DFT results

At the DFT-PBE level, zincblende indium(III) arsenide (uniaxially strained by +0.75% along [111]) shows a calculated bandgap energy of 0.00 eV. As measured, unstrained InAs (F-43m) has a band gap of 0.36 eV.